- 2H-SiC, -1.2% uniaxial strain along [1-100]: rSCAN strain energy per atom 2.453 meV per atom, uniaxial stress (tension positive) -6.275 GPa
- alpha-N (space group Pa-3), at 3 GPa: HSE06+D3 (remark: doubtful: the result may have an error that comes from the set-up or the analysis) lowest zone-center optical phonon frequency (negative if imaginary) 23.57 cm-1
- InGeCrF6 (space group P3), -1.5% uniaxial strain along [11-20]: r2SCAN+rVV10 (remark: doubtful) cell volume per atom 15.9 Å³/atom
- Fe5Al4Si (space group P4/mmm), +3% biaxial strain in the (110) plane, other dimensions held: PET-OMat-S (machine-learned potential) lowest zone-center optical phonon frequency (negative if imaginary) 85.35 cm-1
- tetragonal CuAu2Zn (space group P4/mmm, #123): MACE-MPA-0 (machine-learned potential) lowest zone-center optical phonon frequency (negative if imaginary) 62.79 cm-1
- rhombohedral PdSnF6 (space group R-3, #148): DFT-r2SCAN near-Fermi-level density of states (DOS, window half-width ≈ 0.2 eV) 0.899 states/eV per atom
- trigonal SnGe6C (space group P3m1, #156), +2.25% uniaxial strain along [0001]: GFN1-xTB (tight binding) theoretical bandgap 0.00 eV
- Ag2PbO2 (space group C2/c): MACE-MPA-0 (machine-learned potential) cell volume per atom 18.8 Å³/atom [experiment: volume = 17.30 Å³/atom (diffraction)]
- cubic Tl3TaS4 (space group I-43m, #217): DFT-PBEsol cell volume per atom 27.4 Å³/atom [experiment: volume = 28.20 Å³/atom (diffraction)]
- ZrTiNSe (space group P-6m2): DFT-r2SCAN crystallographic density D_x 6.611 g/cm³, mean distance to the closest neighbouring atom 2.332 Å, lattice parameter a 3.372 Å, lattice parameter c 11.84 Å, average distance from the N site to its 6 nearest neighbors 2.222 Å
- L12 TiPt3 (space group Pm-3m, #221): DFT-PBEsol (remark: without LO-TO splitting) highest Γ-point phonon frequency 178 cm-1
- Zn3Al (space group C2/m): DFT-r2SCAN near-Fermi-level density of states (DOS, window half-width ≈ 0.2 eV) 0.265 states/eV per atom, average Fermi velocity 14.04 10⁵ m/s
- hexagonal CaRh3Sn2 (space group P6mm, #183): SOGGA (remark: doubtful) near-Fermi-level density of states (DOS, window half-width ≈ 0.2 eV) 0.515 states/eV per atom
- tetragonal CoCuAl (space group I4mm, #107), -2.4% uniaxial strain along [110]: DFT-PBEsol near-Fermi-level density of states (DOS, window half-width ≈ 0.2 eV) 0.543 states/eV per atom, average Fermi velocity 3.537 10⁵ m/s, directionally averaged bare plasma frequency 4.496 eV, (ρλ)_avg over directions 11.31 10⁻¹⁶ Ω m², strain energy per atom 4.169 meV per atom, uniaxial stress (tension positive) -4.702 GPa
- tetragonal VSnO4 (space group I41md, #109): DFT-HSE06 (remark: doubtful: the cell and its end members may not have kept one structure) energy relative to the composition-weighted average of SnO2 and VO2 in their P42/mnm forms 10.27 meV per atom
- Na2YBiSe4 (space group P2/m): PET-MAD-S 1.6 (machine-learned potential) cell volume per atom 26.4 Å³/atom
- TaNbPt10 (space group C2/m): optPBE-vdW cell volume per atom 16.1 Å³/atom
- tetragonal Cu2InCoSe4 (space group I-42m, #121): PET-OMat-S (machine-learned potential) cell volume per atom 23.0 Å³/atom
- β-WSi2: DFT-HSE06 theoretical bandgap 0.46 eV [experiment: WSi2 (hexagonal, P6222): band gap = 0.4 eV (film, resistivity vs temperature)]
- tetragonal Ti2VAu (space group P42/mmc, #131): DFT-HSE06 formation enthalpy -0.23 eV per atom
- orthorhombic Nb2Mo4RuPt (space group Pmmm, #47): PET-OMat-S (machine-learned potential) compression modulus 235 GPa
- tetragonal CuIn3Sb2S2 (space group P-4m2, #115): DFT-HSE06 lowest zone-center optical phonon frequency (negative if imaginary) 35.01 cm-1
- rhombohedral In4GaP2Sb3 (space group R3m, #160): DFT-PBEsol (remark: without LO-TO splitting) highest Γ-point phonon frequency 306 cm-1
- orthorhombic Sr2MgBi2 (space group Cmc21, #36): DFT-PBEsol directionally averaged hole effective mass (harmonic mean) 0.140 m₀, Hill shear modulus 17.04 GPa, VRH-averaged elastic modulus E 42.72 GPa, Poisson's ratio ν_H in the Hill approximation 0.253, polycrystalline longitudinal sound velocity 2.951 km s⁻¹